Within PBE+D4, a neutral Te vacancy (site 3 of 5) in Bi2Sb2Te5Se (space group P1) (30-atom cell) is found to have a calculated maximum gap around the Fermi energy of 0.361 eV and a calculated E$_{LUMO}$ − E$_{HOMO}$ of 0.361 eV. A neutral O vacancy (site 1 of 3) in rhombohedral Al$_{2}$O$_{3}$ (space group R3m, no. 160) (35 atoms/cell) was studied in DFT-LDA, where its calculated maximum gap around the Fermi energy equals 3.368 eV and its calculated E$_{LUMO}$ − E$_{HOMO}$ equals 3.368 eV. As measured, undoped Al2O3 (α, corundum, R-3c) has a band gap of 8.75 eV. A neutral Sn-on-C antisite (site 1 of 3) in SnC (space group P63mc) (48-atom cell) was studied in HSE, where its calculated maximum gap around the Fermi energy equals 0.294 eV and its calculated E$_{LUMO}$ − E$_{HOMO}$ equals 0.294 eV. Within GGA-PBE, B on the Si site in orthorhombic Cr$_{2}$SiO$_{4}$ (space group Fdd2, no. 43) (1-in-4 replacement) is found to have a calculated maximum gap around the Fermi energy of 0.599 eV and a calculated E$_{LUMO}$ − E$_{HOMO}$ of 0.599 eV. Within B3LYP, a neutral Sn vacancy in rhombohedral TiSn$_{3}$S$_{8}$ (space group R$\bar{3}$m, no. 166) (24 atoms/cell) is found to have a calculated maximum gap around the Fermi energy of 2.048 eV and a calculated E$_{LUMO}$ − E$_{HOMO}$ of 2.048 eV. trigonal ordered CuGa$_{0.5}$In$_{0.5}$O$_{2}$ (space group P$\bar{3}$m1, no. 164) was studied in PBE+D3(BJ), where its calculated maximum gap around the Fermi energy equals 0.345 eV and its calculated E$_{LUMO}$ − E$_{HOMO}$ equals 0.345 eV. Cl on the S site in defect chalcopyrite ZnGa$_{2}$S$_{4}$ (1-in-20 replacement) was studied in GGA-PBEsol, where its calculated maximum gap around the Fermi energy equals 1.792 eV and its calculated E$_{LUMO}$ − E$_{HOMO}$ equals 0.000 eV. vacancy-ordered double perovskite Cs$_{2}$SnCl$_{6}$ was studied in HSE06@PBE, where its calculated maximum gap around the Fermi energy equals 3.977 eV and its calculated E$_{LUMO}$ − E$_{HOMO}$ equals 3.977 eV. In the lab, Cs2SnCl6 (Fm-3m) shows an optical gap of 3.97 eV (cubic vacancy-ordered double perovskite, powder, UV-visible reflectance/absorption). Within PBE0, hexagonal BiTeCl (space group P6$_{3}$mc, no. 186) is found to have a calculated maximum gap around the Fermi energy of 2.398 eV and a calculated E$_{LUMO}$ − E$_{HOMO}$ of 2.398 eV. Experiment gives it a band gap of 0.77 eV (an absorption edge that doping may raise slightly, at 5 K, by infrared transmission, on thin flakes). Fe on the Ga site in trigonal ordered In$_{0.5}$Ga$_{0.5}$Se (space group P$\bar{3}$m1, no. 164) (12.5% Fe doping, -1.2% biaxial strain in the (0001) plane) was studied in PBE+D3(BJ), where its calculated maximum gap around the Fermi energy equals 0.231 eV and its calculated E$_{LUMO}$ − E$_{HOMO}$ equals 0.000 eV. Within DFT-LDA, hexagonal ordered W$_{0.5}$Mo$_{0.5}$SSe (space group P$\bar{6}$m2, no. 187) is found to have a calculated maximum gap around the Fermi energy of 0.767 eV and a calculated E$_{LUMO}$ − E$_{HOMO}$ of 0.767 eV. When W0.5Mo0.5SSe (alloy, P63/mmc) is measured, the optical gap is 1.74 eV (nanostructure, UV-Vis absorbance). A neutral Si vacancy (site 2 of 5) in triclinic ordered Si$_{0.625}$Ge$_{0.375}$ (space group P1, no. 1) (32 atoms/cell) was studied in GFN1-xTB (tight binding), where its calculated maximum gap around the Fermi energy equals 0.333 eV and its calculated E$_{LUMO}$ − E$_{HOMO}$ equals 0.000 eV.